Calculated properties

LDA predicts that rutile-phase TiO2 ((111) film strained to 50% of the lattice mismatch with RuO2, space group C2/m, ideal rutile axes with a ≤ b) (remark: not checked against measurements; its symmetry isn't settled) has a cell length a of 4.522 Å, a cell parameter along the b axis of 4.522 Å, a c of 2.936 Å, a cell volume per formula unit of 30.01 Å³ and a greatest deviation of any interaxial angle from 90° of 0.8 degrees.
PBEsol gives an anatase TiO2 supercell of 16 formula units containing 2 N substituted for O and 1 O vacancy (lowest-energy configuration found, zero stress, space group Pm, axes of the ideal anatase cell with a ≤ b) (remark: not checked against measurements) a cell length a of 3.748 Å, a cell parameter along the b axis of 3.796 Å, a c of 9.712 Å, a cell volume per formula unit of 34.54 Å³ and a greatest deviation of any interaxial angle from 90° of 0.3 degrees.
In the lab, Ag1 Mg1 Y1 (P-62m) shows a = 7.661, c = 4.138 Å (diffraction). r2SCAN gives Ag1 Mg1 Y1 (P-62m, no. 189) an a-axis length of 7.663 Å and a c of 4.155 Å.
r2SCAN+rVV10 predicts that wurtzite GaN with Sc on 25% of the cation sites, with the dopants filling adjacent basal planes in turn (stress-free, Ga36Sc12N48 cell) has an a-axis lattice parameter of 3.251 Å and a lattice parameter c of 5.266 Å.
HSE06 predicts that wurtzite AlN with Mg on 25% of the cation sites and Zr on 25% of the cation sites, with the dopants filling whole columns along c (stress-free, Al24Mg12Zr12N48 cell) (remark: not checked against measurements) has an a-axis lattice parameter of 3.332 Å and a lattice parameter c of 4.975 Å.
r2SCAN predicts that rock-salt Al0.75Sc0.25N doped with 8.33 at.% Y (cation basis) (fully relaxed, single Al32Sc12Y4N48 SQS) (remark: not checked against measurements) has an a-axis lattice parameter of 4.266 Å.
Experimentally, ZrMo2 (Fd-3m) has a = 7.596 Å (C15). PBEsol predicts that C15 ZrMo2 (Fd-3m, no. 227) has an a-axis length of 7.532 Å.
r2SCAN predicts that layered hexagonal GaN doped with 16.7 cat% La, held flat (pinned to the wurtzite polymorph's (0001) surface mesh, biaxial in-plane strain of +1%, cation disorder from a single Ga40La8N48 SQS) (remark: not checked against measurements) has an a-axis lattice parameter of 3.355 Å and a lattice parameter c of 5.422 Å.